Computed values

As measured, unstrained N6Nb5 (P63/mcm) has a = 5.193, c = 10.38 Å (diffraction). N6Nb5 (space group P63/mcm) (-0.5% equibiaxial strain in (10-10)) was studied in DFT (PBE), where its unit-cell parameter c equals 10.35 angstrom, its ρ equals 7.457 g cm⁻³, its mean nearest-neighbour distance equals 2.148 angstrom, its shortest center-to-vertex distance in the N coordination polyhedron equals 2.136 angstrom, its longest N–neighbour distance in the first coordination sphere equals 2.199 angstrom and its out-of-plane strain ε⊥ for the (10-10) orientation equals 0.336 %.